Computed values

According to rev-vdW-DF2, the point defect Bi_{Cd} (next to 4 Se) in ordered Mg0.2Cd0.8S0.6Se0.4 (space group #8) (site fraction 1/12) (remark: doubtful: the moment doesn't fit the electron count, so bands are partly filled on this k-mesh) has a calculated width of the largest electronic gap close to EF of 1.003 eV and a calculated highest occupied to lowest unoccupied eigenvalue gap of 0.000 eV.
At the DFT (PBEsol) level, the point defect Co_{Ta}^{0} in Ti2Ta2Co intermetallic (space group #139) (supercell of 25 atoms) (remark: doubtful: the average over energy may be far from the value at the Fermi level itself, and can even change the other way) shows a mean density of states in a window of roughly ±0.4 eV centred on EF of 1.063 states/eV per atom.
According to HSE06 hybrid DFT, the point defect S_{O} in A-site-ordered perovskite CaMn3V4O12 (site fraction 1/24) has a mean density of states in a window of roughly ±0.4 eV centred on EF of 0.066 states/eV per atom, a DOS spin polarization near EF of 100 %, a total spin moment per cell of 38 μB and a maximum local spin moment of 3.942 μB.
At the DFT-LDA level, a (1 1 0) slab of Cu7Al3 intermetallic (space group #12) (14.3 Å thick film) shows a mean density of states in a window of roughly ±0.2 eV centred on EF of 0.291 states/eV per atom.
According to r2SCAN meta-GGA, strontium ruthenium germanide (SrRu2Ge2) (space group #70) has an a-axis lattice constant of 6.159 Å, a b of 10.40 Å, a cell length c of 12.81 Å, a volumetric mass density of 7.045 g/cm3, a mean nearest-neighbor separation of 2.568 Å and a minimum distance between any two atoms of 2.378 Å.
According to DFT-LDA, a (11-20)-oriented ordered SrZnGe0.5Sn0.5 surface (space group #187) (6.7 Å thick film) (remark: doubtful: it includes the strain energy of another functional's geometry) has a γ_surf of 1.01 J m⁻².
At the HSE06 hybrid DFT level, ZrTiPd intermetallic (space group #123) shows a mean density of states in a window of roughly ±0.4 eV centred on EF of 0.542 states/eV per atom.
According to r2SCAN meta-GGA, the point defect Ga_{Sb}^{0} (site 3 of 6) in gallium aluminum antimonide (Ga5AlSb6) (space group #6) (supercell of 24 atoms) has an average outward movement of the atoms coordinating the defect site of -0.127 Å and a largest displacement magnitude among host-lattice atoms of 0.163 Å.
According to DFT (PBEsol), B incorporated on the Zn sublattice in chalcopyrite ZnSiAs₂ (1 out of 8) has a calculated width of the largest electronic gap close to EF of 0.295 eV and a calculated highest occupied to lowest unoccupied eigenvalue gap of 0.000 eV. In the lab, undoped ZnSiAs2 (chalcopyrite, I-42d) shows a band gap of 1.7 eV (300 K, direct).
At the DFT (PBEsol) level, the point defect Eu_{Ba} in Ba3Au4Al4 intermetallic (space group #121) (site fraction 1/9) shows an a-axis lattice constant of 8.095 Å, a cell length c of 8.125 Å, a mean distance between the dopant and its 8 nearest neighbours of 3.267 Å and a relative variation of the volume per atom of -1.031 %.
According to DFT (PBEsol), Y3ScBiTe3 (space group Amm2) has a calculated band gap of 0.00 eV.
At the DFT (PBEsol) level, the point defect Nb_{Pt} in PtCu3 intermetallic (space group #221) (site fraction 1/8) shows a substitution energy of 1.32 eV.
At the r2SCAN meta-GGA level, Hf3TaMn2Au18 intermetallic (space group #107) shows a formation energy of -0.12 eV atom⁻¹.
According to r²SCAN+SOC, the point defect V_{Ir}^{0} in NbIrCu4 intermetallic (space group #216) (supercell of 24 atoms) has a mean density of states in a window of roughly ±0.4 eV centred on EF of 0.457 states/eV per atom.
According to r²SCAN+D3(BJ), a neutral Se vacancy (site 4 of 7) in SnPt3SSe7 (space group P3m1) (36-atom cell, from the pure elements) has a ΔEf of 2.06 eV.
According to optB88-vdW, the point defect Lu_{La} (8-fold site) in LaTaN2O (space group #26) (site fraction 1/8) has a calculated width of the largest electronic gap close to EF of 1.161 eV and a calculated highest occupied to lowest unoccupied eigenvalue gap of 1.161 eV. Experimentally, undoped LaTaN2O (monoclinic perovskite, C2/m) has a band gap of 1.95 eV (powder, UV-vis diffuse reflectance).